Simulation summary

Crystal; Space group; Case; Method; Remark; Result; expt.
RbAgF3 (rubidium silver fluoride); I4/mcm, #140; -; GGA-PBE; -; "ρ 4.774 g/cm³; mean nearest-neighbour distance 2.349 Å; cell parameter a 6.291 Å; lattice constant c 8.800 Å; mean distance between the rubidium site and the 12 closest atoms 3.135 Å"; a = 6.335, c = 8.44 Å (diffraction)
Hf2ZrS2Se4; -; 2D form, uniaxial strain of +2.25% in the sheet plane, transverse to the shortest primitive vector; GGA-PBEsol; -; electron affinity (EA) 5.1 eV; -
Ba2OFCl; Cmme, #67; -; GGA-PBE; doubtful; calculated minimum direct band gap 3.092 eV; -
WTeSe; -; 2D form; GGA-PBE; -; lowest zone-center optical phonon frequency (negative if imaginary) 135.9 cm^-1; -
intermetallic Au4CuAgSn6; P3m1, #156; +1% strain applied along the [0001] axis; PET-MAD-S 1.6 (machine-learned potential); -; volume per atom 22 Å³/atom; -
PbBiGaTe4 (lead bismuth gallium telluride); I-4m2, #119; -; GGA-PBEsol; -; volume per atom 33 Å³/atom; -
Ag3Cu5O4; C2; -; mBJ; -; directionally averaged hole effective mass (harmonic mean) 0.842 m_e; -
Cd3AlGaSnO8; Cm, #8; -2% isotropic strain within the (010) plane; SCAN; -; electron effective mass m* 0.22 m_e; -